NbRuTaV (P4mm), lattice parameters set to TaVMoRu values
functional: HSE06
density of states N(E) averaged over approximately E_F ± 0.2 eV: 0.405 states/eV per atom
average Fermi velocity: 5.753 10⁵ m/s

MgTe (P4₂/mnm), pressure: 0.5 GPa
functional: PET-MAD-S 1.6 (machine-learned potential)
cell volume per atom: 34.8 Å³/atom
measured: MgTe (P63mc) at ambient pressure: volume 32.42 Å³/atom (diffraction)

GaO₃Sc (R3̄c)
functional: HISS
remark: doubtful: the cell is unstable against strain in DFT
elastic constant C11: 198.4 GPa
elastic constant C12: 436.7 GPa
elastic constant C13: 111.6 GPa
elastic constant C33: 281.5 GPa
elastic constant C44: 75.17 GPa

CdZnSi2P4 (I-4)
functional: SCAN+rVV10
E_form: -0.31 eV per atom